Crystal & Space group & Case & Theory & Remark & Result & measured \\
\hline
IrCu₂Al₃ & P4/mmm & neutral N interstitial defect (Nᵢ), 24-atom simulation cell & r2SCAN & - & density of states within about 0.4 eV of the Fermi level 0.259 states/eV per atom & - \\
Ca₄PtBiO & I4mm & - & HSE03 & - & density of states within about 0.4 eV of the Fermi level 0.290 states/eV per atom & - \\
Zr₂TaMoC₄ & P1 & neutral antisite Mo on the Zr sublattice (MoZr) (site 1 of 2), 32-atom simulation cell & PBEsol & - & density of states within about 0.4 eV of the Fermi level 0.337 states/eV per atom & - \\
Pt₈Cu & I4/mmm & neutral antisite Cu on the Pt sublattice (CuPt) (next to 2 Cu and 10 Pt), 27-atom simulation cell & SG4 & - & density of states within about 0.4 eV of the Fermi level 1.284 states/eV per atom & - \\
YMnSi & Pnma & neutral Y monovacancy (VY), 24-atom simulation cell & HSE06 & - & density of states within about 0.4 eV of the Fermi level 0.425 states/eV per atom; spin polarisation near the Fermi level 7.97 %; net spin moment of the cell 0.521 μB; largest spin moment on one atom 4.220 μB & - \\
Zr₃CN₂ & P6̄m2 & O on the N site (ON) (site 1 of 2), substituted fraction x = 1/12 & r2SCAN & doubtful: the average over energy may be far from the value at the Fermi level itself, and can even change the other way & density of states within about 0.4 eV of the Fermi level 0.253 states/eV per atom & - \\
Sc₄AsSb₂Bi & P2/m & neutral Sb monovacancy (VSb) (site 2 of 2), 32-atom simulation cell & PBEsol & - & density of states within about 0.4 eV of the Fermi level 0.310 states/eV per atom & - \\
PtPdV₆Si₂Ge₂ & Pm & - & r2SCAN & - & density of states within about 0.4 eV of the Fermi level 0.684 states/eV per atom; energy of mixing from PtPdV6Si4 and PtPdV6Ge4 in the Pm structure -0.777 meV/atom & - \\
RbCuTe₃ & C2/c & - & HSE06 & - & density of states within about 0.4 eV of the Fermi level 0.261 states/eV per atom & - \\
ordered CaLaIr₄As₂.₅P₁.₅ & Imm2 & - & PBEsol & - & density of states within about 0.4 eV of the Fermi level 0.478 states/eV per atom & - \\
SnGe₂ & I4₁/amd & - & r²SCAN+rVV10 & - & density of states within about 0.4 eV of the Fermi level 0.059 states/eV per atom & - \\
TaIrCo₄ & F4̄3m & neutral Ir monovacancy (VIr), 24-atom simulation cell & LDA & - & density of states within about 0.4 eV of the Fermi level 1.541 states/eV per atom; spin polarisation near the Fermi level -40.75 %; net spin moment of the cell 17.03 μB; largest spin moment on one atom 1.089 μB & - \\
beta-ZrSi & - & Pb on the Si site (PbSi), substituted fraction x = 1/12 & PBEsol & - & density of states within about 0.4 eV of the Fermi level 0.359 states/eV per atom & - \\
Ba₇LaBi₂Se₄ & P1 & intermediate pair configuration & HISS & - & density of states within about 0.4 eV of the Fermi level 0.574 states/eV per atom & - \\
ScIn₂S₄ & Imma & neutral Sc interstitial (Scᵢ), 28-atom simulation cell & optB88-vdW & - & density of states within about 0.4 eV of the Fermi level 0.247 states/eV per atom & - \\
AuInBi & C2/m & - & HSE06 & - & density of states within about 0.4 eV of the Fermi level 0.328 states/eV per atom & - \\
Zr4CO & Pnc2 & - & PBEsol & - & density of states within about 0.4 eV of the Fermi level 0.747 states/eV per atom & - \\
FeAl & Pm3̄m & - & WC & - & density of states within about 0.4 eV of the Fermi level 1.162 states/eV per atom; spin polarisation near the Fermi level -57.45 %; largest spin moment on one atom 0.689 μB & ordered moment = 0 μB (for Fe) \\
ordered In₀.₅Al₀.₅As & Amm2 & Sn on the In site (SnIn) (8-fold site), substituted fraction x = 1/12 & r2SCAN & - & density of states within about 0.4 eV of the Fermi level 0.312 states/eV per atom & - \\
ordered PtSSe₀.₇₅Te₀.₂₅ & Pm & - & r²SCAN+D3(BJ) & - & density of states within about 0.4 eV of the Fermi level 0.167 states/eV per atom & - \\
Ta3Si5Ge & C2 & - & PBEsol & - & density of states within about 0.4 eV of the Fermi level 0.302 states/eV per atom; shear modulus (Hill average) 144.0 GPa; Young's modulus (Hill average) 345.5 GPa; highest zone-centre vibration of the computed cell 406.9 cm⁻¹; energy of mixing from TaSi2 and TaGe2 in the P6422 structure 10.53 meV/atom; Poisson's ratio (Hill average) 0.200 & - \\
AuGa₂ & I4/mmm & Zn on the Ga site (ZnGa), (001)-oriented, in-plane biaxial strain of -1%, 1 of 16 sites doped & PBEsol & - & density of states within about 0.4 eV of the Fermi level 0.304 states/eV per atom & - \\
TiAu₃Zn₂ & P4/mmm & Cu on the Zn site (CuZn), substituted fraction x = 1/8 & r2SCAN & - & density of states within about 0.4 eV of the Fermi level 0.430 states/eV per atom; spin polarisation near the Fermi level 15.10 %; net spin moment of the cell 4.178 μB; largest spin moment on one atom 0.872 μB & - \\
Ti2Au & I4/mmm & neutral H interstitial, 27-atom cell & HISS & - & density of states within about 0.4 eV of the Fermi level 0.401 states/eV per atom & - \\